Crystal & Space group & System & Functional & Remark & Result & experiment \\
\hline
CsHgAs$_3$O$_6$ & R3 & - & DFT (r2SCAN) & - & calculated E$_g$ (direct) 2.200 eV & - \\
Nd$_2$NiSn$_3$ & P6/mmm & - & DFT-PBE & 4f levels left out & calculated gap between occupied and unoccupied bands at the sampled k-points (may overestimate the band gap, reported as 0 below 0.1 eV) 0.00 eV & - \\
ZrTiCrN3 & P3m1 & - & DFT-PBEsol & not the ground state; doubtful & maximum spin magnetic moment on a single atom 1.776 Bohr magnetons & - \\
GaAlO$_3$ & R3c & (0001) plane strained biaxially by -1% & DFT (LDA) & - & cell length a 4.802 Å; unit-cell parameter c 13.18 Å; density ρ 5.478 g cm⁻³; average nearest-neighbor distance 1.860 Å; distance from oxygen to the closest atom in its first coordination shell 1.852 Å; d$_{max}$ from O to its first coordination shell 2.063 Å & - \\
V$_2$CN & P4/mmm & (110) plane strained biaxially by -1.6% & DFT-PBEsol & - & DOS near E$_F$ (about ±0.2 eV) 0.638 states/eV per atom; Fermi-surface average of v$_F$ 4.667 10⁵ m/s & - \\
PdCoSi$_4$ & P4/mmm & (001) plane strained biaxially by +2.25% & PET-OMAD-S (machine-learned potential) & - & atomic volume 14.2 Å³/atom & - \\
Pb2TiSnO6 & Pmm2 & -2.4% biaxial strain in the (001) plane & DFT-PBEsol & - & atomic volume 13.3 Å³/atom & - \\
Ba$_2$AgSb & Fm$\bar{3}$m & - & DFT (r2SCAN) & - & effective mass of electrons 0.18 m_0 & - \\
HfReS$_2$Se$_2$ & P3m1 & in the MoReS$_2$Se$_2$ lattice & PBE+D3(BJ) & - & DOS near E$_F$ (about ±0.2 eV) 0.831 states/eV per atom & - \\
cubic perovskite CaMoO$_3$ & - & - & DFT-PBE & without LO-TO splitting & highest-frequency Γ mode without LO–TO splitting 651 1/cm & - \\
NaNbN2 & R-3m & +1% biaxial strain in the (0001) plane & DFT (r2SCAN) & - & cell length a 3.156 Å; unit-cell parameter c 16.79 Å; density ρ 4.951 g cm⁻³; average nearest-neighbor distance 2.215 Å; distance from sodium to the closest atom in its first coordination shell 2.503 Å; d$_{max}$ from Na to its first coordination shell 2.503 Å & unstrained NaNbN2 (R-3m): a = 3.144, c = 16.942 Å (single crystal, single-crystal diffraction) \\
spinel CdIn2O4 & Fd-3m & - & DFT-PBE & - & formation energy -1.46 eV/atom & - \\
ScGaN$_2$ & P4/mmm & in the ScInN$_2$ lattice & DFT (LDA) & - & softest optical mode frequency at q = 0 (negative if unstable) -173.6 1/cm & - \\
Co$_2$AlCu & P$\bar{6}$m2 & - & DFT (LDA) & - & DOS near E$_F$ (about ±0.2 eV) 1.315 states/eV per atom; Fermi-surface average of v$_F$ 2.027 10⁵ m/s; spin polarization near the Fermi level -36.39 %; maximum spin magnetic moment on a single atom 0.763 Bohr magnetons & - \\
Sr$_2$RuNbO$_6$ & P4/mmm & - & DFT-PBE & - & DOS near E$_F$ (about ±0.2 eV) 0.243 states/eV per atom; maximum spin magnetic moment on a single atom 0.663 Bohr magnetons & - \\
In$_6$Ga$_2$Te$_3$Se$_5$ & Pm & (001) plane strained biaxially by +2% & HSE06@PBE & - & calculated VBM–CBM gap 0.00 eV & - \\
Li$_2$LaV$_2$O$_7$ & I4/mmm & - & PBE+U & - & magnetic moment 0.08 μB per atom & - \\
Mg$_3$SeTe$_2$ & P3m1 & (0001) plane strained biaxially by -0.5% & DFT-PBEsol & - & static dielectric constant ε$_0$ 7.8 & - \\
Sr$_2$ZnSn$_3$O$_9$ & P4/mmm & at 4.5 GPa & DFT-PBEsol & - & calculated E$_g$ (direct) 1.294 eV & - \\
TiW$_2$ & I4/mmm & - & DFT-PBE & - & atomic volume 16.1 Å³/atom & - \\
GeSi$_3$O$_8$ & P3 & (10$\bar{1}$0) plane strained biaxially by -1% & PET-OMat-S (machine-learned potential) & - & atomic volume 16.3 Å³/atom & - \\
Cr3Si-type V$_3$Ge & - & (001) plane strained biaxially by -1.5% & DFT-PBEsol & - & DOS near E$_F$ (about ±0.2 eV) 1.342 states/eV per atom; elastic strain energy 2.963 meV atom⁻¹; ⟨σ$_∥$⟩ (tension positive) -3.952 GPa & - \\
BAl$_3$PSbAs$_2$ & Amm2 & - & vdW-DF2 & - & calculated E$_g$ (direct) 1.188 eV & - \\
titanium aluminide (TiAl) & P2/m & +3% shear, axes [001] and [010] & DFT-PBEsol & - & average nearest-neighbor distance 2.690 Å; distance from titanium to the closest atom in its first coordination shell 2.724 Å; d$_{max}$ from Ti to its first coordination shell 3.276 Å & - \\
TaWSe$_4$ & Pmmn & under uniaxial strain of -1% in the [001] direction & DFT (LDA) & - & DOS near E$_F$ (about ±0.4 eV) 0.456 states/eV per atom & - \\
MoCrB8 & C2/m & - & TPSS & - & calculated VBM–CBM gap 0.00 eV & - \\
PbHgO$_2$ & Pmma & - & DFT (LDA) & - & calculated VBM–CBM gap 0.00 eV & - \\
TlIn & R$\bar{3}$m & - & DFT-PBEsol & - & in-plane ρλ product 8.515 10⁻¹⁶ Ω m²; bulk resistivity × MFP, c direction 8.367 10⁻¹⁶ Ω m² & - \\
InAlN$_2$ & Pmmn & - & DFT-PBE & doubtful: it includes the strain energy of another functional's geometry & formation energy -0.31 eV/atom & - \\
ZrVS$_4$ & - & 2D sheet & DFT-PBE & - & DOS near E$_F$ (about ±0.2 eV) 0.498 states/eV per atom; spin polarization near the Fermi level 80.44 %; maximum spin magnetic moment on a single atom 0.910 Bohr magnetons & - \\
Re$_3$B & Cmcm & at 3 GPa & PET-OMat-S (machine-learned potential) & - & atomic volume 12.5 Å³/atom & Re3B (Cmcm) at ambient pressure: volume 12.21 Å³/atom (diffraction) \\
Nb$_2$Fe$_3$Si & P$\bar{3}$m1 & - & DFT-PBE & - & cell length a 4.835 Å; unit-cell parameter c 7.880 Å & - \\